Simulation summary

Crystal; Symmetry; System; Theory; Remark; Result; observed
Ga3PAs2; P3m1; Ge substituting for P, under +0.5% of biaxial strain in the (0001) plane ({111} on the underlying cubic axes), 1 in 4; r²SCAN; doubtful: it includes the strain energy of another functional's geometry; substitutional energy 1.55 eV; -
Ba2PbAs2; Cmc21; -; MACE-MPA-0 (machine-learned potential); -; "G_Hill 14.37 GPa; VRH Young's modulus 37.38 GPa"; -
PdSe2 (palladium diselenide); Pa-3, no. 205; (001) facet, 12.5 Å film; PBEsol; -; work function φ 4.91 eV; PdSe2 (puckered pentagonal layered, Pbca): work function 4.88 eV (film, 20 layers, Kelvin probe force microscopy)
GeSi5N8; R-3m; -; PBE; -; "calculated largest gap near EF 2.369 eV; calculated energy of the lowest unoccupied state relative to the highest occupied state 2.369 eV"; -
Nb (niobium metal); -; -; PBE; -; "a 3.306 Å; crystal density 8.542 g cm⁻³; mean nearest-neighbor separation 2.863 Å; minimum atomic pair distance r_min 2.863 Å"; a = 3.301 Å (bcc, 298 K), density 8.57 g/cm³ (bc cubic, 293 K)
InGaN2 (indium gallium nitride); R-3m, no. 166; (11-20) facet, 4.7 Å film; r²SCAN0; doubtful: the run may have ended in a false, metastable or unconverged electronic or spin state; calculated bandgap energy 0.00 eV; In0.5Ga0.5N (alloy, wurtzite, P63mc): band gap 1.75 eV (film, 295 K, optical absorption)
In5P4As; Imm2; -; PBE; doubtful: the gap is so narrow that the bands may be inverted; effective mass of electrons 0.02 m₀; -
Pb2Sn4S3Se3; Pm, no. 6; S_Sn⁰ (site 4 of 4), 24-atom cell, from the pure elements; MS2; doubtful: it includes the strain energy of another functional's geometry; defect formation energy 2.08 eV; -
Si3Ge2Sn; P3m1, no. 156; Va_Ge⁰ (site 1 of 2), 24-atom cell; PBEsol; doubtful; "net μ_spin per cell 0.445 Bohr magnetons; maximum atom-resolved spin moment 0.073 Bohr magnetons"; -
GaAlNAs; Pmm2, no. 25; C_N, 1 in 8; PBE; -; substitutional energy 1.57 eV; -
NbW7C8 (niobium tungsten carbide); Fm-3m, no. 225; -; LAK; -; DOS within ~0.4 eV of EF 0.451 states/eV per atom; -
NaLiNb2O6 (sodium lithium niobium oxide); R3, no. 146; Ti_Nb (3-fold site), 1 in 8; PBEsol; -; "a 5.256 Å; c-axis lattice parameter 14.80 Å; average bond length at the dopant site (3 nearest neighbors) 1.860 Å; relative change in volume per atom -0.778 %"; -
intermetallic TiTaAl4; Imma, no. 74; Ti_Ta⁰, 24-atom cell, from the pure elements; MACE-MPA-0 (machine-learned potential); -; defect formation energy -0.62 eV; -
SnSiO4; Cmmm; neutral O vacancy (next to 1 Si and 2 Sn), under +2% of biaxial strain in the (001) plane ({001} on the underlying tetragonal axes), 24-atom cell, from the pure elements; LDA; doubtful: it includes the strain energy of another functional's geometry; defect formation energy 3.79 eV; -
Mg2SSe; R-3m; neutral Mg vacancy, 28-atom cell, from the pure elements; PET-OMat-S (machine-learned potential); -; defect formation energy 4.04 eV; -
WSSe; P3m1, no. 156; two-dimensional crystal, 1 layer; PBE+SOC; doubtful; ionisation energy 5.57 eV; -
InN (indium(III) nitride); F-43m, no. 216; (110) facet, 8.9 Å film; PBE; -; ionisation energy 5.20 eV; -
MgZnO2; Pmc21; neutral O vacancy (site 1 of 2), 32-atom cell; HSEsol; -; "calculated largest gap near EF 3.174 eV; calculated energy of the lowest unoccupied state relative to the highest occupied state 3.174 eV"; MgZnO2 (alloy, P63mc): band gap 4.5 eV (film)
SnSe2 (tin(IV) selenide); -; two-dimensional crystal; PBE; -; "a 3.869 Å; thickness excluding van der Waals radii 3.193 Å"; -
intermetallic CuAuSn (001); I4/mmm, no. 139; 19.2 Å film; PBE; doubtful: it includes the strain energy of another functional's geometry; specific surface energy 0.67 J/m²; -
InGaSe2; -; neutral Se vacancy (next to 3 In) in a sheet, under +2% of biaxial strain in its plane, 36-atom cell; HSE06@PBE; -; "calculated largest gap near EF 1.568 eV; calculated energy of the lowest unoccupied state relative to the highest occupied state 1.568 eV"; -
GaAlN2 (gallium aluminum nitride); P3m1, no. 156; -; HSE06@PBE; -; "calculated largest gap near EF 4.225 eV; calculated energy of the lowest unoccupied state relative to the highest occupied state 4.225 eV"; -
alpha-silicon nitride; -; C_N (site 2 of 4), 1 in 16; HSE06+D3(BJ); doubtful: a missing or small moment may come from starting with too little spin, or none; "calculated largest gap near EF 3.790 eV; calculated energy of the lowest unoccupied state relative to the highest occupied state 0.000 eV; net μ_spin per cell 0.000 Bohr magnetons; maximum atom-resolved spin moment 0.000 Bohr magnetons"; undoped Si3N4 (P31c): optical gap 5.6 eV (powder, diffuse reflectance edge)
Cr3Ge2 (chromium germanide); P-6m2, no. 187; Si_Ge (3-fold site), 1 in 12; MACE-MPA-0 (machine-learned potential); -; substitutional energy -0.33 eV; -